First-principles data

We ran DFT-PBEsol on Y<sub>5</sub>PdIn<sub>4</sub>(110) surface (P4/mmm) (7.4 Å slab) and found that its DOS within ~0.2 eV of E<sub>F</sub> is 0.968 states/eV per atom. We ran DFT-r2SCAN on Ga substituting for Hg (site 2 of 2) in MgCdHgS3 (P3m1) (1 in 6) (remark: doubtful: the moment doesn't fit the electron count, so bands are partly filled on this k-mesh) and found that its net μ<sub>spin</sub> per cell is 0.556 μB and its largest on-site spin moment is 0.053 μB. When neutral H in an interstitial position in GeSi<sub>13</sub> (R3) (28-atom supercell, Si-rich conditions) is calculated with DFT-HSE06 (remark: doubtful: it includes the strain energy of another functional's geometry), the energy of formation is 1.80 eV. When La<sub>2</sub>ScInO<sub>6</sub> (P2<sub>1</sub>/c) is calculated with DFT (LDA) (remark: doubtful), the directional harmonic mean hole mass ⟨1/m<sub>h</sub>*⟩⁻¹ is 1.369 m₀. We ran HISS on Ti<sub>7</sub>Ni<sub>6</sub>(10-11) surface (R-3m) (4.1 Å slab) and found that its calculated VBM–CBM gap is 0.00 eV. When Nb substituting for Mo in Ti6MoFe (I4/mmm) (1 in 4) is calculated with r2SCAN+SOC (remark: doubtful: it includes the strain energy of another functional's geometry), the substitution energy E<sub>sub</sub> is 0.81 eV. In the lab, AgNCS (C2/c) shows a volume of 18.00 Å³/atom (293 K, diffraction). When AgNCS (P2<sub>1</sub>/m) is calculated with HSE06+D3, the mean atomic volume is 18.7 Å³ per atom. We ran DFT-r2SCAN on TiSiO<sub>4</sub>(100) surface (P-42<sub>1</sub>m) (4.4 Å slab) and found that its CBM depth below vacuum is 4.72 eV. We ran AM05 on LuCuO2 (R-3m) (remark: doubtful) and found that its directional harmonic mean hole mass ⟨1/m<sub>h</sub>*⟩⁻¹ is 1.346 m₀. When a neutral rhenium self-interstitial in Re2SeTe3 (P-1) (calculated in a cell of 36 atoms) is calculated with rVV10 (remark: doubtful: the moment doesn't fit the electron count, so bands are partly filled on this k-mesh), the net μ<sub>spin</sub> per cell is 0.833 μB and the largest on-site spin moment is 0.296 μB. We ran PBEsol+DMFT on Mg<sub>6</sub>NiO<sub>8</sub> (Fm-3m) and found that its largest long-lived d-shell local moment in the paramagnetic state is 0.035 μB and its maximum short-time (τ = 0) d-shell moment is 1.166 μB. We ran DFT-r2SCAN on MnBeSe2 (P-4m2) (remark: doubtful: the cell and its end members may not have kept one structure) and found that its mixing energy relative to BeSe and MnSe in the F-43m structure is 49.15 meV/atom. We ran r2SCAN+SOC on V<sub>2</sub>NbTa<sub>2</sub>C<sub>5</sub> (I4/mmm) and found that its calculated VBM–CBM gap is 0.00 eV. When Fe substituting for Ga in Ni2GaGeO6 (R3) (1 in 4) is calculated with DFT-r2SCAN, the length of lattice vector a is 4.937 Å, the c is 13.38 Å, the avg. dopant–NN distance (6 neighbors) is 2.035 Å and the relative change in volume per atom is 0.395 %. We ran DFT-PBEsol on Hf<sub>4</sub>GeC<sub>2</sub>P(11-20) surface (P-6m2) (6.6 Å slab) and found that its WF is 3.46 eV. When Ta<sub>3</sub>VW<sub>2</sub>(110) surface (P4/mmm) (4.5 Å slab) is calculated with DFT-r2SCAN, the surface energy per unit area is 2.88 J/m^2. We ran MACE-MPA-0 (machine-learned potential) on CaLaY<sub>2</sub>In<sub>8</sub> (R3m) and found that its highest zone-center phonon frequency of the computed cell is 189.5 cm^-1 and its mixing energy relative to CaY<sub>3</sub>In<sub>8</sub> and CaLa<sub>3</sub>In<sub>8</sub> in the R3m structure is 7.240 meV/atom. When a neutral Cu vacancy (next to 5 Al and 3 Ni) in Pt<sub>2</sub>NiCu<sub>2</sub>Al<sub>7</sub> (Cm) (supercell size: 36 atoms) is calculated with DFT-r2SCAN, the average outward displacement of the defect's nearest neighbors is -0.184 Å and the largest displacement magnitude among host-lattice atoms is 0.678 Å. When a neutral native Cs interstitial in Cs<sub>3</sub>CdCl<sub>5</sub> (I4/mcm) (36-atom supercell, referenced to the pure elements) is calculated with AM05 (remark: doubtful: it includes the strain energy of another functional's geometry), the energy of formation is 0.21 eV. We ran r2SCAN+rVV10 on Mg<sub>2</sub>NiO<sub>3</sub>(11-20) surface (P-3m1) (8.9 Å slab) and found that its ionization energy is 4.24 eV. We ran DD-PBE0 on Zn substituting for Al in LuAlB<sub>2</sub>O<sub>6</sub> (R-3) (site fraction 1/4) and found that its calculated largest eigenvalue gap in the neighborhood of the Fermi level is 7.384 eV, its calculated highest occupied to lowest unoccupied eigenvalue gap is 0.000 eV, its net μ<sub>spin</sub> per cell is 1 μB and its largest on-site spin moment is 0.098 μB. When Si substituting for P (4-fold site) in RbKAuP (Amm2) (1 in 8) is calculated with HISS, the calculated largest eigenvalue gap in the neighborhood of the Fermi level is 0.919 eV, the calculated highest occupied to lowest unoccupied eigenvalue gap is 0.919 eV, the net μ<sub>spin</sub> per cell is 1 μB and the largest on-site spin moment is 0.218 μB. We ran DFT-PBEsol on Cu4HfZrTe6 (Cm) and found that its volumetric mass density is 7.472 g/cm³, its mean distance to the closest neighbouring atom is 2.609 Å, its length of lattice vector a is 20.11 Å, its b-axis lattice constant is 4.007 Å, its c is 7.188 Å and its lattice angle β of the conventional cell is 98.25 °. When Y<sub>2</sub>Co<sub>3</sub>Ge (P6<sub>3</sub>/mmc) is calculated with DFT-r2SCAN, the DOS within ~0.4 eV of E<sub>F</sub> is 1.131 states/eV per atom.